Calculated properties

Within mBJ, Al1 Li1 S2 (P2$_{1}$2$_{1}$2$_{1}$) is found to have a theoretical excess of the least direct gap over the band gap in mBJ of 0.25 eV.

Within r2SCAN meta-GGA, As1 Au1 Cs2 (Cmcm) is found to have an energy of formation of -0.62 eV/atom.

Within HSE06 hybrid DFT, O3 Pb1 Zr1 (Pnma) is found to have a theoretical band gap of 3.16 eV.

O7 Th1 V2 (R$\bar{3}$m) was studied in r²SCAN+U, where its net moment equals 0.00 μB/atom.

matlockite-type CaClF was studied in r2SCAN meta-GGA, where its density equals 3.06 g/cm³, its energy above competing phases equals -27 meV/atom and its cohesive energy equals 4.93 eV/atom.

Cl2 I1 Te6 (Cm) was studied in r²SCAN+rVV10, where its energy of formation equals -0.23 eV/atom.

Au1 Cs1 Te3 U1 (Cmcm) was studied in r²SCAN+rVV10, where its volume equals 35.1 Å³/atom.

Ni1 U1 (Fd$\bar{3}$m) was studied in r2SCAN meta-GGA, where its net moment equals 0.99 μB/atom.

Within DFT (PBE), Pt1 Rb2 Te2 (Immm) is found to have a density of 5.67 g/cm³, an energy above competing phases of -35 meV/atom and a cohesive energy of 3.19 eV/atom.

Within r²SCAN+rVV10, Ag2 Eu1 Rb1 Te4 (P4mm) is found to have a shear modulus of 17 GPa and a Young's modulus of 43 GPa.

Be2 Hf3 Ni4 Si2 (Immm) was studied in r2SCAN meta-GGA, where its bulk modulus equals 175 GPa.

Ba1 Be1 O4 Ti1 (P$\bar{3}$) was studied in HSE06 hybrid DFT, where its theoretical least direct gap equals 6.36 eV.

Within the Bethe-Salpeter equation (on r²SCAN's bands), F6 Si1 Sr1 (F$\bar{4}$3m) (gap: G0W0) is found to have a binding energy of the lowest singlet exciton by the Bethe-Salpeter equation of 1.921 eV, a height of the first bright exciton above the lowest singlet of 720 meV, a separation of the lowest singlet from the first that isn't dark of 720 meV, a total oscillator strength of the first bright exciton of 14.15 per nm³ and a best-polarised oscillator strength of the first bright exciton of 14.2 per nm³.

Within r²SCAN+rVV10, As2 Cr3 O2 Sr2 (I4/mmm) is found to have a volume of 16.7 Å³/atom.

H4 Mg2 Pt1 (I4/mmm) was studied in r²SCANh, where its energy of formation equals -0.40 eV/atom.

F1 S1 Sm1 (P4/nmm) was studied in DFT (PBE), where its volume equals 17.5 Å³/atom. Experiment gives it a volume of 17.29 Å³/atom (diffraction).

As2 Cr1 Mo1 O6 (P$\bar{3}$1c) was studied in r²SCAN+rVV10, where its density equals 4.88 g/cm³, its energy above competing phases equals 101 meV/atom and its cohesive energy equals 5.01 eV/atom.

alpha-LiAlO$_{2}$ (R$\bar{3}$m) was studied in DFT (PBE), where its energy of formation equals -2.70 eV/atom. When LiAlO2 (phase not stated) is measured, the formation enthalpy is -1190 kJ/mol, or -3.083 eV/atom (298 K).

Cl6 K2 Nb1 (P4/mnc) was studied in r²SCAN+rVV10 (remark: the magnetic order is undecided), where its largest atomic moment equals 0.63 μB, its magnetisation equals 0.05 T and its lead of parallel spins over the best other order equals 0.0 meV per magnetic atom.

Within r2SCAN meta-GGA, Al1 B8 Nb2 V1 (P6/mmm) is found to have a volume of 8.7 Å³/atom.

K1 Na2 Ni3 O6 (Cm) was studied in r²SCAN+U, where its net moment equals 0.00 μB/atom.

Within r2SCAN meta-GGA, H6 Os1 Sr2 (Fm$\bar{3}$m) is found to have an energy to give off H2 of 2.06 eV per molecule and a mass that the first step gives off as H2 of 1.63 %.

Within the Bethe-Salpeter equation (on r²SCAN's bands, from HSE06's gap), Li47 N11 Te7 (Cm) (gap: HSE06) is found to have a photon energy of the first bright exciton (counted from HSE06's gap) of 3.01 eV.

I1 K4 O6 Rb1 (Cm) was studied in r2SCAN meta-GGA, where its volume equals 17.8 Å³/atom.